According to r²SCAN, the lanthanum hafnium zirconium phosphide La2HfZrP4 (P2/m) (remark: metallic, and in good metals electrons carry most of the heat) has a bulk modulus divided by modulus of rigidity of 1.63, a longitudinal sound velocity of 5.57 km s⁻¹, a vt of 3.23 km s⁻¹, an average sound speed v_avg of 3.59 km s⁻¹, a Debye temperature TD of 380 K and a κL,min of 0.85 W/(m·K).
At the r²SCAN level, the Co-Ir-Ga-Al compound CoIrGaAl (F-43m) shows a N(EF) of 0.23 per eV per atom.
At the r2SCAN+rVV10 level, K3SbSe3 (P213) shows a Bader volume averaged over K sites of 22.1 Å^3, a Bader volume averaged over Sb sites of 32.6 Å^3 and a Bader volume averaged over Se sites of 43.3 Å^3.
At the HSE06 level, CAS2 (P-3c1) shows a computed VBM–CBM gap of 6.64 eV.
According to r²SCAN, the Mg-Au-Al compound MgAu4Al3 (I4/mmm) has a Bader volume averaged over Mg sites of 5.4 Å^3, a Bader volume averaged over Au sites of 25.7 Å^3 and a Bader volume averaged over Al sites of 7.6 Å^3.
According to r2SCAN+rVV10, C16H16Se2 (P21/c) has a Bader volume averaged over C sites of 10.2 Å^3, a Bader volume averaged over H sites of 5.9 Å^3 and a Bader volume averaged over Se sites of 30.0 Å^3.
According to r2SCAN+rVV10, Cs2CdHfS4 (Fddd) has a valence-band separation Ev1 − Ev2 of 0.00 eV.
At the r²SCAN level, CaIr3Si2 (Imma) shows an EFG tensor eigenvalue Vzz for Ca of 1.75 ×10²¹ V/m², an EFG asymmetry (Ca) of 0.39, a Ca NQCC (absolute value) of 1.73 MHz, a position of the highest-frequency peak in the calcium NQR spectrum of 0.365 MHz, an EFG tensor eigenvalue Vzz for Si of -3.25 ×10²¹ V/m² and an EFG asymmetry (Si) of 0.65.
At the r²SCAN level, ScMgZr2O (P4/mmm) shows a 450 nm reflectance of 49 %, a 550 nm reflectance of 50 %, a 633 nm reflectance of 50 % and a 650 nm reflectance of 51 %.
According to r²SCAN, TcK5O4F2 (Amm2) has a ⟨μ_spin(Tc)⟩ including induced moments of 2 μB.
At the r²SCAN level, the nickel phosphide Ni7P4 (P-6m2) shows a minimum nickel–phosphorus bond distance d_min of 2.15 Å.
At the r²SCAN level, Pt4Sr2Si2As (I-4m2) shows a 450 nm reflectance of 39 %, a 550 nm reflectance of 50 %, a 633 nm reflectance of 53 % and a 650 nm reflectance of 53 %.
At the r²SCAN level, MoHoO4Br (P-1) shows a valence-band separation Ev1 − Ev2 of 0.54 eV.
According to r2SCAN+rVV10, Sr3Ba3Sb2P4 (P-62m) has a Bader volume averaged over Ba sites of 30.8 Å^3, a Bader volume averaged over Sr sites of 21.0 Å^3, a Bader volume averaged over Sb sites of 49.0 Å^3 and a Bader volume averaged over P sites of 37.4 Å^3.
According to r²SCAN, wurtzite boron arsenide has an EFG tensor eigenvalue Vzz for B of 0.127 ×10²¹ V/m², an EFG asymmetry (B) of 0.00, a B NQCC (absolute value) of 0.125 MHz, a position of the highest-frequency peak in the boron NQR spectrum of 0.062 MHz, an EFG tensor eigenvalue Vzz for As of 1.29 ×10²¹ V/m² and an EFG asymmetry (As) of 0.00.
At the HSE06 level, calcium chromite spinel shows a max abs(m) in Cr atomic spheres of 2.52 μB. Experimentally, CaCr2O4 (Pnma) has an ordered moment of 2.88 μB (for Cr, 1.5 K, neutron powder diffraction).